When a (010)-oriented ordered Hf0.5Zr0.5O2 surface (space group Pc) (slab thickness = 15.1 Å) is calculated with HSE06@PBE, the ionization energy is 8.2 eV.
When the (001) surface of alpha-cristobalite SiO2 (space group P41212) (7.1 Å film) is calculated with PBE, the electron affinity χ is 4.5 eV. In the lab, SiO2 (amorphous) shows an electron affinity of 0.9 eV (298 K).
When ordered Na0.5Li0.5Ta0.5Nb0.5O3 (space group C2) is calculated with PBEsol, the lattice parameter along the a axis is 5.122 Å, the cell length b is 9.658 Å and the cell parameter along the c axis is 5.286 Å.
We ran r2SCAN on millerite (NiS) and found that its average DOS within approximately ±0.4 eV of the Fermi level is 0.491 states/eV per atom.
When a (0001)-oriented C40 TaGe2 surface (slab thickness = 6.8 Å) is calculated with optB88-vdW, the computed energy gap is 0.0 eV. As measured, bulk TaGe2 (C40, P6222) has a band gap of 0 eV (a metal, no gap).
We ran r2SCAN on a (110)-oriented RuRh2CoAl4 surface (space group P4mm) (slab thickness = 8.3 Å) and found that its average DOS within approximately ±0.2 eV of the Fermi level is 0.523 states/eV per atom.
We ran optB86b-vdW on a (100)-oriented TiTaGe2Si2 surface (space group C2) (slab thickness = 8.6 Å) and found that its average DOS within approximately ±0.2 eV of the Fermi level is 0.567 states/eV per atom.
We ran PBE on a sheet of Hf2SeS3 and found that its formation enthalpy is -1.5 eV per atom.
When a (110)-oriented Ni2AuSn surface (space group Fm-3m) (slab thickness = 8.6 Å) is calculated with PBE, the average DOS within approximately ±0.2 eV of the Fermi level is 0.630 states/eV per atom.
We ran SevenNet-l3i5+D3(BJ) (machine-learned potential) on ZnCd2Sn3O6 (space group Cm) and found that its frequency of the highest optical mode at Γ in the computed cell is 524.4 cm⁻¹ and its energy of mixing ΔE_mix (reference states: CdSnO2 and ZnSnO2, both in space group Cm) is 3.924 meV atom⁻¹.
When ordered Hf0.5Ti0.5VZn6 (space group I4/mmm) is calculated with PBE+D3(BJ), the average DOS within approximately ±0.4 eV of the Fermi level is 0.566 states/eV per atom and the frequency of the highest optical mode at Γ in the computed cell is 277.1 cm⁻¹.
We ran PBE on a neutral Mo-on-Se antisite (Mo_Se) in NbMoS2Se2 (space group P-6m2) (24-atom cell, μi = μi(pure element)) (remark: doubtful: it includes the strain energy of another functional's geometry) and found that its energy of formation is 3.5 eV.
When CuAu (space group C2/m) is calculated with PBE, the volume is 15 Å3/atom. Experimentally, CuAu (P4/mmm) has a volume of 14.39 Å³/atom (diffraction).
We ran PBEsol on a (111)-oriented Cu3Au-type PtCu3 surface (slab thickness = 8.6 Å) and found that its average DOS within approximately ±0.2 eV of the Fermi level is 0.386 states/eV per atom.
We ran PBEsol on CuAlSi2O6 (space group C2/c) and found that its lattice parameter along the a axis is 10.66 Å, its cell length b is 11.10 Å and its cell parameter along the c axis is 5.316 Å.
We ran PBE on W (space group Im-3m) and found that its bulk modulus B0 is 304 GPa. As measured, it has a bulk modulus of 323 GPa (298 K).